Calculated properties

* BiSbSeTe2 in R3m: PBE0@PBE theoretical band gap 0.39 eV
* cobalt tin sulfide (Co3Sn2S2) in R-3m, rhombohedral, ε_biax = -1% in the (11-20) plane: PBEsol theoretical band gap 0.00 eV [lab value: unstrained Co3Sn2S2 (R-3m): band gap 0 eV (a metal, no gap)]
* TiSiC2 in Cm, monoclinic: HSE06+D3(BJ) theoretical band gap 1.70 eV
* ZnSiN2 in P3m1, trigonal: B3LYP theoretical band gap 2.34 eV